Calculated properties

Q: What does MACE-MPA-0 (a learned potential that was trained on PBE), at its own relaxed structure and not DFT's give for ytterbium(II) chloride (No. 61)?
A: The volume is 24.3 Å³/atom.
In experiments on YbCl2 (Pbca), the volume is 25.61 Å³/atom (diffraction).